First-principles data

According to PBEsol, tungsten molybdenum silicide (W2MoSi6) (C222, #21) ((010)-plane biaxial strain: -1%) has a calculated band gap of 0.00 eV.
According to GW (G₀W₀@PBE), antifluorite K2Se (constrained to the K2S lattice) has a calculated band gap of 4.01 eV.
At the GW (G₀W₀@PBE) level, orthorhombic perovskite NbKO3 (under +1.5% shear between [100] and [010]) shows a calculated band gap of 3.18 eV.
At the PBEsol+D3(BJ) level, Mg6Cd2S5Se3 (P3m1, #156) ((0001)-plane biaxial strain: +3%) shows a calculated band gap of 1.38 eV.
According to PBE, AgGaOS (R3m) has a calculated band gap of 0.00 eV.
According to PBE, Hf6CN5 (C2/m, #12) (ε = +1.6% along [100], all other strain components zero) has a calculated band gap of 0.00 eV.
At the r2SCAN level, SnSiO4 (P-421m, #113) shows a calculated band gap of 2.73 eV.
According to PBEsol, BaSrF4 (P4/nmm) has a calculated band gap of 6.69 eV.
Measurements on BiTeCl (P63mc) find a band gap of 0.77 eV (an absorption edge that doping may raise slightly, at 5 K, by infrared transmission, on thin flakes). According to revPBE+D3(BJ), BiTeCl (P63mc, #186) (+2% (0001) biaxial strain, out-of-plane dimension fixed) has a calculated band gap of 1.12 eV.
At the PBEsol level, lead zirconium oxide (PbZrO3) (P4mm, #99) shows a calculated band gap of 2.12 eV.
Measurements on Pb0.5Sr0.5TiO3 (alloy) find an optical gap of 3.55 eV (film). At the HSE06 level, strontium lead titanium oxide (SrPbTi2O6) (I4mm, #107) shows a calculated band gap of 3.34 eV.
At the revPBE level, intermetallic FePt9 (P-6m2, #187) shows a calculated band gap of 0.00 eV.
At the GW (G₀W₀@PBE) level, hafnium nickel germanide (HfNiGe) (F-43m, #216) ((001)-plane biaxial strain: -1%) shows a calculated band gap of 1.15 eV.
According to HSE06+D3(BJ), indium gallium telluride (InGa3Te4) (P3m1, #156) has a calculated band gap of 0.81 eV.
At the GW (G₀W₀@PBE) level, hafnium zirconium oxide (HfZrO4) (P-4m2, #115) shows a calculated band gap of 5.90 eV.
At the optB88-vdW level, scandium gallium oxide (ScGaO3) (R3c, #161) shows a calculated band gap of 3.53 eV.
At the HSEsol level, lanthanum tantalum oxide (LaTaO4) (P-4m2, #115) shows a calculated band gap of 3.49 eV.
At the HSE06@PBE level, GeSi2N4 (P21/m, #11) (uniaxial [001] strain of +1%) shows a calculated band gap of 4.91 eV.
At the r2SCAN+rVV10 level, BeGeS3 (R3m, #160) (-2.4% (0001) biaxial strain, out-of-plane dimension fixed) shows a calculated band gap of 0.82 eV.
According to PBE, intermetallic MoW4 (C2/m, #12) has a calculated band gap of 0.00 eV.
Experimentally, unstrained BaZr0.5Sn0.5O3 (alloy, Pm-3m) has a band gap of 4.2 eV (UV-vis diffuse reflectance at room temperature). According to HSE06@PBE, Ba2ZrSnO6 (P4/mmm) (-1.5% biaxial strain in the (100) plane) has a calculated band gap of 4.34 eV.
According to mBJ, LaLuAl2O6 (I-42m) has a calculated band gap of 4.94 eV.
At the HSE06 level, Hf2GeSiO8 (I-4m2, #119) (constrained to the Hf2SnSiO8 lattice) shows a calculated band gap of 6.09 eV.
At the RPBE level, tantalum niobium nitride (TaNbN2) (Pmma, #51) (uniaxial [010] strain of +1%) shows a calculated band gap of 0.00 eV.
According to HSE03, In3AlN4 (P3m1) has a calculated band gap of 0.96 eV.
At the PBEsol level, copper gallium scandium selenide (Cu2GaScSe4) (I-4, #82) shows a calculated band gap of 1.05 eV.
According to r2SCAN0, hafnium zirconium titanium oxide (Hf2ZrTiO8) (C2/m, #12) has a calculated band gap of 5.08 eV.
According to HSE06+D3(BJ)-ATM, indium tungsten oxide (In2WO6) (P42/mnm, #136) ((001)-plane biaxial strain: -2%) has a calculated band gap of 2.92 eV.
When LiTaO3 (R3c) is measured, the band gap is 4.71 eV (UV absorption edge). According to PBEsol, lithium tantalum oxide (LiTaO3) (Pnma, #62) has a calculated band gap of 2.62 eV.
At the HSE06 level, scandium bismuth oxide (Sc3BiO6) (R3, #146) (uniaxial [0001] strain of +0.5%) shows a calculated band gap of 4.21 eV.
At the PBEsol level, intermetallic Er2CuAl3 (R-3m, #166) (uniaxial [0001] strain of +1.6%) shows a calculated band gap of 0.00 eV.
When Si (crystalline, Fd-3m) is measured, the band gap is 1.1 eV. At the r2SCANh level, Si (C2/m) shows a calculated band gap of 0.83 eV.